First-principles data

When AgAuInBS4 (space group I-4) is calculated with hybrid DFT (HSE06), the electron band mass is 0.18 m0.

We ran PBEsol+SOC on CsNdS2 (space group P63/mmc) (at 1 GPa) and found that its largest atomic spin magnetic moment is 2.861 μB and its maximum absolute site-resolved orbital moment m_orb is 1.940 μB.

When SrO2 (space group Immm) (+1% uniaxial strain along [100]) is calculated with DFT (PBEsol) (remark: without LO-TO splitting), the highest optical phonon frequency at Γ is 888 cm^-1. As measured, unstrained SrO2 (I4/mmm) has a highest zone-centre phonon of 865 cm⁻¹ (powder, Raman).

We ran MACE-MPA-0+D3(BJ) (machine-learned potential) on SrCa2Br6 (space group P-62m) and found that its frequency of the lowest Γ-point optical mode (negative values denote imaginary frequencies) is -67.73 cm^-1.

We ran PET-MAD-S 1.6+D3(BJ) (machine-learned potential) on ZrTeSe2S2 (space group P-1) and found that its E_form is -0.87 eV atom⁻¹.

We ran GLLB-SC on TiGeO4 (space group Cmmm) (+0.75% uniaxial strain along [001]) and found that its calculated energy band gap is 3.11 eV.

When AlZnSc2 (space group P4/mmm) (+2% (110) biaxial strain) is calculated with HSEsol, the calculated energy band gap is 0.00 eV.

When IrRuHfSi2 (space group I-4m2) is calculated with DFT (r2SCAN), the elastic tensor component C33 is 389.7 GPa, the elastic tensor component C44 is 81.80 GPa, the Voigt-Reuss-Hill Poisson ratio ν_VRH is 0.301, the longitudinal sound velocity vl (polycrystalline) is 5.578 km/s, the polycrystalline transverse sound velocity is 2.974 km/s and the elastic-constant Debye temperature TD is 398.4 K.

We ran hybrid DFT (HSE06) on TlNiRhCd (space group F-43m) and found that its frequency of the lowest Γ-point optical mode (negative values denote imaginary frequencies) is 111.4 cm^-1.

We ran r²SCAN+rVV10 on SnW2S3Se3 (space group Cm) (-1.6% (001) biaxial strain) and found that its calculated energy band gap is 0.58 eV.

When TlKSe2 (space group I4/mcm) is calculated with MS-B86bl, the calculated energy band gap is 1.44 eV.

We ran DFT (r2SCAN) on Hf4GeC2P (space group P-6m2) and found that its electron-phonon resistivity at 300 K is 29.1 micro-ohm cm.

We ran DFT-LDA on CrAu3 (space group Pm-3m) and found that its magnetic moment per atom is 1.12 μB/atom.

When L12-ordered Pt3Ni is calculated with HSE12s (remark: doubtful), the frequency of the lowest Γ-point optical mode (negative values denote imaginary frequencies) is 118.3 cm^-1.

When MoBiAs (space group C2/m) is calculated with DFT (r2SCAN), the mean bond length between the Bi site and its 6 nearest neighbours is 3.116 Å.

We ran hybrid DFT (HSE06) on CoTa2 (space group I4/mcm) and found that its atomic volume is 15.2 Å³/atom. Experiment gives it a volume of 15.49 Å³/atom (diffraction).

When Cd2ZnSeTe2 (space group Cm) is calculated with HSE12s, the calculated energy band gap is 1.66 eV.

We ran DFT (PBEsol) on Zn2CdMgSe4 (space group P-42m) and found that its E_form is -0.77 eV atom⁻¹.

When NiMnCo2B2 (space group Fmm2) (+2.25% [001]/[100] shear strain) is calculated with DFT (r2SCAN), the frequency of the lowest Γ-point optical mode (negative values denote imaginary frequencies) is 143.7 cm^-1.

We ran hybrid DFT (HSE06) on InZnAsTe (space group R3m) and found that its E_form is -0.48 eV atom⁻¹.

When SnIn4O8 (space group C2/m) (-0.8% [001] uniaxial strain) is calculated with hybrid DFT (HSE06), the calculated lowest direct bandgap is 2.751 eV.

When Cu2SiSe3 (space group Imm2) is calculated with optB88-vdW, the atomic volume is 21.8 Å³/atom.

When Zr3Ti6CN2 (space group C2/m) is calculated with DFT-LDA (remark: doubtful: it includes the strain energy of another functional's geometry), the E_form is -0.98 eV atom⁻¹.

We ran optPBE-vdW on paramontroseite VO2 (space group Pnma) (-2% biaxial strain in the (001) plane) and found that its magnetic moment per atom is 0.33 μB/atom.

When Zr3Pt3Ge2C (space group I-4m2) is calculated with DFT-LDA, the calculated lowest direct bandgap is 0.546 eV.

We ran hybrid DFT (HSE06) on NbTaAl2Se8 (space group Immm) and found that its calculated energy band gap is 0.00 eV.

We ran HLE17 on K3SbS3 (space group R3m) and found that its calculated lowest direct bandgap is 3.174 eV.

When Sn5Si3 (space group Amm2) is calculated with PET-OMAD-S (machine-learned potential) (remark: without LO-TO splitting), the highest optical phonon frequency at Γ is 391 cm^-1.

We ran B3PW91 on In6As5Sb (space group P-4m2) and found that its calculated lowest direct bandgap is 0.333 eV.

When B2NP (space group P-4m2) (-1.5% biaxial strain in the (110) plane) is calculated with PET-OMat-S (machine-learned potential), the E(ε) − E(0) is 6.652 meV atom⁻¹ and the mean in-plane stress (negative in compression) is -8.350 GPa.

We ran DFT-LDA on GaNiPt2 (space group P4/mmm) and found that its E_form is -0.41 eV atom⁻¹.

We ran MS0 on CdNi6Ta (space group P4/mmm) and found that its density of states within about 0.2 eV of the Fermi energy is 0.826 states/eV per atom.